tantalum telluride Ta2Te3 [C2/m], sheet, 2 layers / r2SCAN+D3(BJ) / mean nearest-neighbour distance 2.797 Å / thickness excluding van der Waals radii 12.15 Å / average spacing between neighboring layers 7.248 Å
cadmium mercury sulfide Cd2HgS3 [Cm], neutral Hg vacancy (VHg) (site 2 of 2), 36-atom cell, from the pure elements / DFT-LDA (remark: doubtful: it includes the strain energy of another functional's geometry) / defect formation enthalpy ΔHf 3.09 eV
Gd-Cu-Cd compound GdCuCd [P-62m], (10-10) surface plane, 12.8 Å film / HSE03 (remark: doubtful: it includes the strain energy of another functional's geometry) / surface energy γ 1.28 J m⁻²
Y-Ir-Pd-Ga compound Y2IrPd3Ga4 [P-4m2], neutral Pd vacancy (VPd) (4-fold site), 30-atom cell / HSE06 hybrid DFT / near-Fermi-level density of states (DOS, window half-width ≈ 0.4 eV) 0.447 states/eV per atom
Ir-Cu compound IrCu3 [P6_3/mmc], (10-10) surface plane, 13.4 Å film / GGA-PBEsol / surface energy γ 2.20 J m⁻²
Heusler YCu2In [Fm-3m], (110) surface, 9.2 Å film / DFT-LDA (remark: doubtful: it includes the strain energy of another functional's geometry) / surface energy γ 1.75 J m⁻²
barium tin germanide Ba5SnGe2 [Fmmm] / r2SCAN meta-GGA / unit-cell parameter a 12.35 Å / b-axis length 12.35 Å / lattice constant c 16.88 Å
Rh3Pt [I4/mmm], (100) surface, 3.8 Å film / vdW-DF-C09 / work function Φ 5.37 eV
Ba-Au-Cu compound Ba2AuCu [Amm2], (010) surface plane, 4.5 Å film / GGA-PBEsol / work function Φ 2.35 eV
HfTiMo2W2O18 [I4mm] / r2SCAN meta-GGA (remark: doubtful: the cells may be in different spin or electronic states, so their differences needn't come from the stated change) / largest local magnetic moment (spin contribution) 1.253 μ_B
antifluorite lithium oxide, Li-site Sc (ScLi), 1 in 32 / r2SCAN meta-GGA / calculated largest eigenvalue gap in the neighborhood of the Fermi level 4.655 eV / calculated highest occupied to lowest unoccupied eigenvalue gap 0.000 eV; vs expt.: undoped Li2O (Fm-3m): band gap 8.0 eV
Nb-Co-Rh compound Nb2CoRh [C2/m] / GGA-PBEsol / cell volume per atom 14.6 Å³ per atom
Mg-Zr-Ru-Rh compound MgZrRuRh [F-43m], (110) surface plane, 6.7 Å film / HSE06 hybrid DFT / work function Φ 4.28 eV
Ba2AuO2I [R-3m] / r2SCAN+rVV10 / calculated largest eigenvalue gap in the neighborhood of the Fermi level 2.443 eV / calculated highest occupied to lowest unoccupied eigenvalue gap 2.443 eV
Mn-Fe-Pd-Ni compound MnFePdNi [P3m1] / GGA-PBEsol (remark: doubtful) / cell volume per atom 11.6 Å³ per atom
ruthenium tungsten oxide RuWO5 [Pmma], (110) surface plane, 4.0 Å film / N12 (remark: doubtful: it includes the strain energy of another functional's geometry) / surface energy γ 1.30 J m⁻²
MgB4 [Pnma], Bi substituting for Mg, 1 in 8 / GGA-PBEsol / ΔE_sub 4.28 eV
Ca-Rh-Pd-Sn compound Ca2RhPdSn4 [Amm2], neutral antisite Rh on the Sn sublattice (RhSn) (next to 5 Ca, 2 Pd, 1 Rh and 4 Sn), 32-atom cell / GGA-PBEsol / near-Fermi-level density of states (DOS, window half-width ≈ 0.4 eV) 0.430 states/eV per atom
Au-Ag-In compound Au3Ag2In2 [C2/m], (001) surface plane, 12.9 Å film / GGA-PBEsol / mean nearest-neighbour distance 2.804 Å / slab thickness between the outermost nuclei 11.93 Å / smallest interatomic separation 2.784 Å
sodium lithium tungsten oxide NaLiWO4 [R3] / evGW@r2SCAN (remark: doubtful: the k-mesh, or the interpolation on it, may be too coarse) / calculated electronic band gap 7.90 eV
Ta4Mo3 [R3m], (11-20) surface, 11.3 Å film / GGA-PBEsol / near-Fermi-level density of states (DOS, window half-width ≈ 0.2 eV) 0.826 states/eV per atom
Pt2AuSn4, (0001) film, about 9 Å thick (on the ordered crystal's own axes), with Al for the outermost Sn / r2SCAN meta-GGA (remark: doubtful) / near-Fermi-level density of states (DOS, window half-width ≈ 0.2 eV) 0.478 states/eV per atom
ordered InSe0.5S0.5 [Pmn2_1], (110) surface plane, 7.6 Å film / r2SCAN meta-GGA / calculated smallest direct gap 1.157 eV
Ba4Pd8As4BiSb3 [Amm2] / GGA-PBEsol (remark: doubtful: it relaxed to a cell whose proportions differ from the given one's by over 8%) / E_f -0.78 eV per atom
tetragonal rutile tin dioxide, O-site As (AsO), 3.12% As / r2SCAN meta-GGA / total spin magnetic moment of the cell 1 μ_B / largest local magnetic moment (spin contribution) 0.475 μ_B
niobium vanadium oxide NbVO5 [P4/nmm], (100) surface plane, 10.2 Å film / GGA-PBEsol / surface energy γ 0.73 J m⁻²
Ga2Al [P4/mmm], (001) surface, 18.4 Å film / r2SCAN meta-GGA / near-Fermi-level density of states (DOS, window half-width ≈ 0.2 eV) 0.314 states/eV per atom
Ru-Co-Cu compound RuCoCu2 [P4/mmm] / DFT-LDA / net magnetic moment μ 0.47 μ_B/atom
calcium yttrium oxide CaY2O4 [Fd-3m], Y-site Pb (PbY), 1 in 16 / HSE06 hybrid DFT / calculated largest eigenvalue gap in the neighborhood of the Fermi level 2.722 eV / calculated highest occupied to lowest unoccupied eigenvalue gap 1.078 eV / total spin magnetic moment of the cell 1 μ_B / largest local magnetic moment (spin contribution) 0.218 μ_B
hafnium iron platinum antimonide Hf2FePtSb2 [I-42d], neutral antisite Hf on the Fe sublattice (HfFe), 24-atom cell, from the pure elements / SevenNet-l3i5 (machine-learned potential) / defect formation enthalpy ΔHf 2.98 eV
yttrium tin sulfide Y5SnS4 [I4/m], (110) surface plane, 12.5 Å film / WC / work function Φ 2.35 eV
Ag-Cu compound Ag2Cu3 [I4/mmm] / HSE06 hybrid DFT / near-Fermi-level density of states (DOS, window half-width ≈ 0.2 eV) 0.225 states/eV per atom